Formula & Symmetry & System & Method & Remark & Result & observed \\
\hline
MnF$_2$ & P4/nbm, tetragonal & - & GGA-PBEsol & doubtful: differences from other cells or methods may come from unequal k-meshes, smearings or other settings & largest spin moment on one atom 4.455 μB & MnF2 (rutile, P42/mnm): ordered moment 5 μB (for Mn) \\
NbS & P$\bar{6}$m2, hexagonal & biaxial ε$_∥$ = +2%, (10$\bar{1}$0) plane & r²SCAN+rVV10+SOC & - & volume 15.9 Å³ per atom & unstrained NbS (P-6m2): volume 15.55 Å³/atom (diffraction) \\
Cu3AgCd2Si2Te8 & C2 & - & r²SCANh & - & calculated band gap 1.25 eV & - \\
LN-type ZnTiO$_3$ & - & [0001] axis strained by +3.6%, remaining dimensions unchanged & MS1 & - & calculated band gap 3.40 eV & unstrained ZnTiO3 (R-3): band gap 3.06 eV \\
ordered Mg$_{0.5}$Zn$_{0.5}$Se & R3m, rhombohedral & biaxial ε$_∥$ = +0.8%, (10$\bar{1}$0) plane & r²SCAN & - & hole mass (harmonic mean over directions) 0.430 m_e; energy relative to the unstrained cell 0.931 meV/atom; mean in-plane stress, positive in tension 0.755 GPa & - \\
PuSi$_3$ & Pm$\bar{3}$m, cubic & - & HISS & not the ground state & volume 16.7 Å³ per atom & - \\
FeCoPd6 & P4/mmm & - & GGA-PBEsol & - & calculated band gap 0.00 eV & - \\
CdGa$_2$AsPO$_7$ & R3, rhombohedral & - & GGA-PBEsol & doubtful & hole mass (harmonic mean over directions) 6.223 m_e & - \\